Computed values

[r2SCAN+rVV10] delta-Pd₂Al₃: mean atomic volume = 15.8 Å³ per atom
[r2SCAN] Zr₃Ga intermetallic (Pmma, no. 51): net spin moment = 0.00 μB per atom
[r2SCAN+rVV10] GeSb₆Te (Pm, no. 6): E_form = 0.01 eV per atom
[r2SCAN+rVV10] Rb₂LiCuMg₂Te₃Se (P1, no. 1): theoretical electronic band gap = 2.33 eV
[r2SCAN] Ni₉Al₆Si₁₀ (nickel aluminum silicide) (R3̄m, no. 166): net spin moment = 0.00 μB per atom
[r2SCAN] Nb₅B₂HSe (I4/mcm, no. 140), (001) slab: work function Φ = 4.04 eV
[r2SCAN+rVV10] LiAgF₄ (lithium silver fluoride) (I4/mcm, no. 140): theoretical electronic band gap = 1.51 eV
[r2SCAN] BiAsO₄ (I4₁/amd, no. 141): ρ_calc = 6.76 g cm⁻³, E_hull (compound itself excluded from the hull) = 17 meV/atom, cohesive energy = 4.16 eV per atom; vs experiment: BiAsO4 (phase not stated): density = 7.14 g/cm³
[r2SCAN] TiMnGe (titanium manganese germanide) (Pnma, no. 62): mean energy for a set of vacant lattice sites = 1.90 eV
[HSE06] TlGeF3 (R3m): theoretical minimum direct energy gap = 3.81 eV
[r2SCAN] Zr2BN (Cmcm): bulk modulus B = 210 GPa
[r2SCAN+rVV10] GeI₂ (P6₃/m, no. 176), (123̄0) slab: γ_surf = 0.16 J/m²
[HSEsol] MgBe₂F₆ (magnesium beryllium fluoride) (C2, no. 5): E_form = -3.48 eV per atom
[r2SCAN+U] Cu2Be3O5 (I-4m2): maximum on-site magnetic moment = 0.64 Bohr magnetons, FM stabilisation energy against the most favourable competing order = -15 meV per magnetic atom
[r2SCAN] AlTaO₄ (aluminum tantalum oxide) (C2/m, no. 12): electronic dielectric constant = 3.65, lowest zone-center optical phonon frequency = 97 cm^-1, ω_max(Γ) with LO–TO splitting = 1054 cm^-1
[r2SCAN+U+rVV10] Cu₆SnO₈ (copper tin oxide) (Fm3̄m, no. 225): mean atomic volume = 12.7 Å³ per atom
[r2SCAN+rVV10] Mg₇Zn₈AlOF₃₁ (Cm, no. 8): bulk modulus B = 113 GPa
[HSE06] Ga2Al2Ge4TeSe3 (R3m): theoretical minimum direct energy gap = 0.91 eV, theoretical SOC-corrected band gap = 0.81 eV
[r2SCAN] VAl₄ intermetallic (Cm, no. 8): maximum on-site magnetic moment = 1.25 Bohr magnetons, magnetization = 0.00 T, magnitude of the spin polarisation of the Fermi-level density of states = 0.00 %
[r2SCAN] LiAlTe₂ (lithium aluminum telluride) (I4̄2d, no. 122): mean atomic volume = 30.2 Å³ per atom
[r2SCAN0] Ca2Zr3O8 (C2/m): theoretical minimum direct energy gap = 6.72 eV, ρ_calc = 4.35 g cm⁻³, E_hull (compound itself excluded from the hull) = 64 meV/atom
[RPBE] LuIr₄B₄ (lutetium iridium boride) (P4₂/n, no. 86), (100) slab: OH adsorption energy (RPBE) = -1.34 eV, CH₃ adsorption energy (RPBE) = 0.56 eV, DFT-RPBE adsorption energy of OH relative to that of CH₃ = -1.91 eV
[r2SCAN+rVV10] Ag₂MgSnTe₄ (silver magnesium tin telluride) (I4̄2m, no. 121): E_form = -0.34 eV per atom
[HSE06] Zn₄B₆O₁₂Se (I4̄3m, no. 217): theoretical minimum direct energy gap = 6.20 eV, theoretical SOC-corrected band gap = 6.14 eV; vs experiment: band gap = 4.42 eV (optical)
[r2SCAN] C40 NbSi₂: mean atomic volume = 14.6 Å³ per atom; vs experiment: volume = 14.60 Å³/atom (diffraction)
[r2SCAN+U] BaMn3Ti18O38 (R-3): ρ_calc = 4.46 g cm⁻³, E_hull (compound itself excluded from the hull) = -1 meV/atom
[r2SCAN+rVV10] Zr₆Te₅ (zirconium telluride) (Amm2, no. 38): E_form = -0.94 eV per atom
[r2SCAN] Sc₂ZrGe₅Te (Pmmn, no. 59): theoretical electronic band gap = 0.00 eV
[r2SCAN] D024 HfPd3 (P63/mmc), neutral Pd vacancy: vacancy-induced Δμ_tot = 0.00 Bohr magnetons
[r2SCAN] BaRhAl₄ intermetallic (Pmma, no. 51): mean atomic volume = 21.6 Å³ per atom
[HSE06] CH₃NH₃TlGe₂Cl₆ (P1, no. 1): theoretical minimum direct energy gap = 3.80 eV
[HSE06] Li₄MgO₃ (lithium magnesium oxide) (Pbcn, no. 60): net spin moment = 0.00 μB per atom